GFN1-xTB (tight binding) gives Y<sub>3</sub>Si<sub>6</sub>N<sub>11</sub> in P4bm, #100 a volume of 12.9 Å³ per atom.
PBE predicts that In3Ga2P5 in I-4m2 (+1.2% uniaxial strain along [100]) has a mean electron mass of 0.06 electron masses.
r2SCAN gives wurtzite MgTe a volume of 33.8 Å³ per atom. When MgTe (P63mc) is measured, the volume is 32.42 Å³/atom (diffraction).
PBE gives InYAl2N4 in P-42m (remark: without LO-TO splitting) a top optical phonon of 646 cm⁻¹.
PBE+D3(BJ) predicts that alpha-Ge<sub>3</sub>N<sub>4</sub> (remark: doubtful: it includes the strain energy of another functional's geometry) has an energy of formation of -0.13 eV per atom. As measured, Ge3N4 (phase not stated) has a formation enthalpy of -15.1 kcal/mol (298 K).
r2SCAN gives Hg<sub>3</sub>Ba<sub>3</sub>As<sub>2</sub>P in P-6, #174 a calculated band gap of 0.00 eV.
PBEsol+D3 gives trigonal Te (biaxially strained by +1.5% in the (10-10) plane) a lowest optical phonon at the zone centre (negative if imaginary) of 62.08 cm⁻¹.
r2SCAN gives AlScLa<sub>2</sub>O<sub>6</sub> in P-6m2, #187 (remark: doubtful: it includes the strain energy of another functional's geometry) an energy of formation of -3.58 eV per atom.
MACE-MPA-0+D3(BJ) (machine-learned potential) predicts that ZrGeO4 in P-421m (remark: without LO-TO splitting) has a top optical phonon of 767 cm⁻¹. Experimentally, ZrGeO4 (I41/a) has a highest zone-centre phonon of 802 cm⁻¹ (powder, Raman spectroscopy).
TPSS gives CsCl-type FeTi a volume of 12.6 Å³ per atom. Experimentally, it has a volume of 13.18 Å³/atom (diffraction).
PBE predicts that a 2D sheet of Bi<sub>2</sub>Sb<sub>4</sub>Te<sub>9</sub> (isotropic in-plane strain of -2%) has a mean distance to the nearest neighbour of 3.037 Å, a height between the outermost atoms of 7.686 Å, a shortest distance from Bi to its first shell of neighbours of 3.067 Å and a longest distance from Bi to its first shell of neighbours of 3.246 Å.
PBEsol gives MgSnAs2 in R3m (+1.5% uniaxial strain along [11-20]) a mean transverse strain of -0.521 %.
PBE gives wurtzite AlSb a bulk modulus of 49 GPa. As measured, AlSb (F-43m) has a bulk modulus of 58.2 GPa.
LDA gives Cu<sub>2</sub>BaO<sub>2</sub> in I4<sub>1</sub>/amd, #141 (remark: doubtful: it includes the strain energy of another functional's geometry) an energy of formation of -1.49 eV per atom.
LDA gives 2H-WSSe a volume of 18.3 Å³ per atom.
rigid-ion Morse (force field) predicts that Ba2TiSnO6 in Pmm2 (+2.4% biaxial strain in the (100) plane) (remark: doubtful) has a volume of 13.8 Å³ per atom.